At the PBEsol level, NbO₂ (space group I4₁/amd) ((110)-plane biaxial strain: -0.5%) shows a cell volume per atom of 12 A^3/atom. In experiments on unstrained NbO2 (I41/a), the volume is 11.72 Å³/atom (diffraction).
At the SevenNet-0 (machine-learned potential) level, BaPd₂SbBi (space group Pmm2) ((001)-plane biaxial strain: -1.2%) shows a cell volume per atom of 26 A^3/atom.
At the PBE level, TiTaSi₂ (space group Immm) shows a cell volume per atom of 15 A^3/atom.
At the r2SCAN level, Ag₂V₃S₆Te (space group P6̄2m) (under uniaxial strain of +2.4% in the [11̄00] direction) shows a cell volume per atom of 18 A^3/atom. Experimentally, unstrained Ag2V3S6Te (P-62m) has a volume of 17.74 Å³/atom (293 K, diffraction).
At the PBEsol level, YSc₂Ga₃N₆ (space group P3m1) shows a cell volume per atom of 11 A^3/atom.
According to SevenNet-0 (machine-learned potential), WMo₃N₄ (space group P6̄m2) (under uniaxial strain of +1% in the [11̄00] direction) has a cell volume per atom of 10 A^3/atom.
According to PBE, Al₂AsP (space group P4̄m2) (under uniaxial strain of +1.5% in the [001] direction) has a cell volume per atom of 23 A^3/atom.
According to MACE-MPA-0 (machine-learned potential), NiAuSn₆Bi₂ (space group C2) has a cell volume per atom of 26 A^3/atom.
According to PET-MAD-S 1.6+D3(BJ) (machine-learned potential), 21R-SiC (space group R3m) has a cell volume per atom of 10 A^3/atom. Measurements on SiC (P3m1) find a volume of 10.35 Å³/atom (diffraction).
At the CHGNet 0.3.0 (machine-learned potential) level, TiFe₃O₆ (space group R3) shows a cell volume per atom of 11 A^3/atom.
At the PBE+D3(BJ) level, Nb₂O₃Se (space group P3m1) ((0001)-plane biaxial strain: -1.5%) shows a cell volume per atom of 14 A^3/atom.
At the PBEsol level, HfZr₂SiO₈ (space group I4̄2m) shows a cell volume per atom of 11 A^3/atom.